Computed values

O15 Sr5 Ta4 in P-3c1, trigonal; hybrid DFT (HSE06); computed least direct gap 5.03 eV; density 7.27 g/cm³; energy above competing phases -1 meV/atom [lab value: O15 Sr5 Ta4 (P-3m1): band gap 4.51 eV (powder, optical absorption)]